Computed values

crystal; space group; case; functional; remark; calculated minimum direct energy gap [eV]; experiment
Y3Al3In2N8; P2/m; on the lattice of Y3Sc3In2N8; DD-RSH-CAM; -; 2.588; -
hexagonal GeSb4Te7; P-3m1; +4.5% shear strain between [0001] and [1-100]; HSE; -; 0.530; -
RbYIn2Br6; R3; -; DD-r2SCANH; -; 5.358; -
Cd3STe2; P1; -; GGA-PBEsol; doubtful: the gap is so narrow that the bands may be crossed or inverted; 0.211; -
ScIn3N4; P-43m; -; WC; -; 1.085; -
AuAgS4; P2/c; ε_biax = +3% in the (001) plane; GGA-PBEsol; -; 0.733; -
Ag2ZnSiSSe3; Cm; ε_biax = -1.2% in the (001) plane; HSE; -; 2.013; -
Pb5SnSe6; C2/m; -; LC-ωPBE; -; 4.296; -
Ba2La2S5; Ima2; -; HSE; -; 3.071; -
NaSrHfNbO6; F-43m; +2% biaxial strain in the (001) plane; PBE0@PBE; -; 4.986; -
Cd2OSe; I-42d; 8 GPa; revM06; -; 2.483; -
Rb2Cu2STe; Amm2; uniaxial ε_[010] = +3%, ε⊥ = 0; HSE; -; 2.564; -
ordered GaP0.5As0.5; Cm; ε_biax = +2% in the (010) plane; TASK; -; 1.882; GaP0.5As0.5 (alloy, F-43m): smallest direct gap = 2.04 eV (polycrystal, 1e+17 carriers per cm³, 300 K, electroreflectance)
C2H7NS; Cc; at 1.5 GPa; TASK; -; 5.494; -
Cd6S5Te; R3; -; r²SCAN; -; 1.371; -
Fr2AsOF5; I4mm; -1.6% uniaxial strain along [110]; HSE; -; 5.266; -
BeSiN2; Pca21; -; LDA; -; 4.548; -
CoI3; C2/m; -; RS-DDH; -; 1.438; -
alpha-Zn2V2O7; -; -; GGA-PBEsol; -; 2.532; -
SrCu2O2; I41/amd; ε_biax = +1.5% in the (110) plane; GW (G0W0 from r2SCAN); -; 2.411; unstrained SrCu2O2 (I41/amd): band gap = 3.3 eV
ScI3; P63/m; started as P63/m; HSE06+D3; -; 2.747; -
ZrS2; P63mc; -; r²SCAN; -; 1.824; -
Ba2CdN2; I4/mmm; ε_[110] = +1%, uniaxial; HSE06@PBE; -; 1.192; -
monoclinic AlNbO4; C2/m; [100]–[010] shear strain: +1.5%; DD-RSH-CAM; -; 7.093; -
Fr2HfF6; P-3m1; -; HSE; -; 8.877; -
CH3SiNO; Pnma; ε_biax = -2% in the (001) plane; RS-DDH; -; 9.274; -
In2B2P3Sb; R3m; -; HSE; doubtful; 0.398; -
RuIn3; P42/mnm; -; HSEsol; -; 1.078; -
LiNO3; R-3c; +1% uniaxial strain along [1-100]; GGA-PBEsol; -; 3.384; -
CH3N3O2Se; P-1; -; r2SCAN+D3(BJ); -; 3.955; -
cubic CsPbCl3; Pm-3m; +1% (001) biaxial strain, out-of-plane dimension fixed; GLLB-SC; -; 3.656; -
KBr3; R-3m; -; r2SCAN0; -; 4.478; -